Computed values

r2SCAN run on orthorhombic Mg4GaSn3 (Pmm2) finished: maximum ρλ over the transport axes = 19.1 ×10⁻¹⁶ Ω m²
r2SCAN run on monoclinic Y8IrZn2 (C2/m) finished: cell volume per atom = 26.7 Å³ per atom
r2SCAN run on monoclinic Ni3Te4Se2 (C2/m) finished: interband imaginary permittivity ε″ at 0.5 eV = 70, interband imaginary permittivity ε″ at 0.75 eV = 45, interband imaginary permittivity ε″ at 1 eV = 38, interband imaginary permittivity ε″ at 1.25 eV = 29, interband imaginary permittivity ε″ at 1.5 eV = 31, interband imaginary permittivity ε″ at 2 eV = 22
GW (G0W0 from r²SCAN) run on rhombohedral Sc3AlO6 (R-3) finished: calculated band-gap energy = 7.27 eV
r²SCAN+rVV10 run on orthorhombic TiGeSe4 (Cmc21) finished: first-order pressure coefficient of the electronic gap = -47.0 meV/GPa, calculated band gap volume deformation potential = 1.30 eV, calculated volume deformation potential of the minimum direct band gap = 1.53 eV, bulk modulus B = 27.7 GPa
r²SCAN+U run on monoclinic RbPuO(AsO4) (C2/c) finished: E above hull = 31 meV atom⁻¹, density ρ = 5.96 g/cm³
r2SCAN run on tetragonal UOTe (P4/nmm) finished: calculated band-gap energy = 0.00 eV [experiment: band gap 0 eV (a metal, no gap)]
r2SCAN run on rhombohedral Y2MnIr3 (R-3m) finished: B_0 = 170 GPa
r2SCAN run on EuPdGa3 (Cmcm) finished: second-order elastic constant C44 = 44.3 GPa, second-order elastic constant C55 = 64.6 GPa, second-order elastic constant C66 = 35.7 GPa
r²SCAN+rVV10 run on monoclinic Ba2YS3 (C2/m) finished: B_0 = 61 GPa
r2SCAN run on monoclinic AuAlS2 (P2/c) finished: density of states effective mass for electrons = 0.38 m₀, effective density of states in the conduction band at 300 K = 5.8e+18 cm^-3, spacing of the two lowest CBs = 0.45 eV, effective mass (holes) = 0.40 m₀, hole DOS effective mass = 0.50 m₀, effective density of states in the valence band at 300 K = 9e+18 cm^-3
r²SCAN+rVV10 run on trigonal Rb3NaMg2Br8 (P-3m1) finished: density of states effective mass for electrons = 0.36 m₀, effective density of states in the conduction band at 300 K = 5.5e+18 cm^-3, spacing of the two lowest CBs = 1.65 eV, effective mass (holes) = 4.1 m₀, hole DOS effective mass = 5.7 m₀, effective density of states in the valence band at 300 K = 3.4e+20 cm^-3